First-principles data

monoclinic Sc2MoAl2Ga (space group No. 12) / PBEsol / near-Fermi-level density of states (DOS, window half-width ≈ 0.4 eV): 0.724 states/eV per atom / G_VRH: 68.68 GPa / Young's modulus (Voigt–Reuss–Hill average): 171.4 GPa / maximum zone-centre phonon frequency ω_max of the modelled cell: 432.6 1/cm / formation energy referenced to the R-3m phases of Sc2MoAl3 and Sc2MoGa3: -7.987 meV per atom / Hill-averaged Poisson ratio: 0.248
Fe3GaZn2 (space group P6/mmm) / BEEF-vdW (remark: not the ground state) / volume per atom: 16 Å³/atom
wurtzite BeTe (space group No. 186), pressure: 2 GPa / r²SCAN (remark: without LO-TO splitting) / ω_max(Γ): 522 1/cm; vs experiment: BeTe (F-43m): highest zone-centre phonon 461 cm⁻¹ (film, Raman scattering)
stannite Cu2HgSiTe4 (space group No. 121) / r²SCAN / length of lattice vector a: 6.152 Å / cell parameter along the c axis: 11.84 Å / calculated density: 6.419 g cm⁻³ / average nearest-neighbour interatomic distance: 2.596 Å; vs experiment: a = 6.092, c = 11.831 Å (stannite, 300 K), density 6.5416 g/cm³ (tetragonal, calculated from X-ray cell)
alpha-GeTe (space group No. 160), pressure: 1 GPa / r²SCAN / change in cell volume: -3.078 %
rhombohedral CaMnF6 (space group No. 148), uniaxial strain ε = -3% along [0001] / HISS (remark: without LO-TO splitting) / ω_max(Γ): 680 1/cm
K2Lu4TaNbO12 (space group Cm) / r²SCAN / ΔH_f: -3.3 eV atom⁻¹
orthorhombic SrRuO3 (space group No. 74) / r²SCAN / magnetic moment per atom: 0.4 μB/atom; vs experiment: SrRuO3 (orthorhombic distorted perovskite (GdFeO3 type), Pnma): saturation moment per atom 0.28 μB (high-field magnetization)
AlGaPSb (space group Cc) / PET-OMAD-S+D3(BJ) (machine-learned potential) / isotropic aggregate V_P: 5.124 km s⁻¹ / polycrystalline transverse sound velocity: 2.844 km s⁻¹ / Debye temperature Θ_D from the average sound velocity: 330.1 K
orthorhombic MoSi2 (space group No. 63) / HSEsol (remark: without LO-TO splitting) / ω_max(Γ): 383 1/cm; vs experiment: MoSi2 (I4/mmm): highest zone-centre phonon 440 cm⁻¹ (Raman scattering)
orthorhombic KCuSe (space group No. 63) / PET-OMat-S (machine-learned potential) (remark: without LO-TO splitting) / ω_max(Γ): 306 1/cm
tetragonal AgCuGa2Se4 (space group No. 82), pressure: 6 GPa / PBEsol / volume per atom: 21 Å³/atom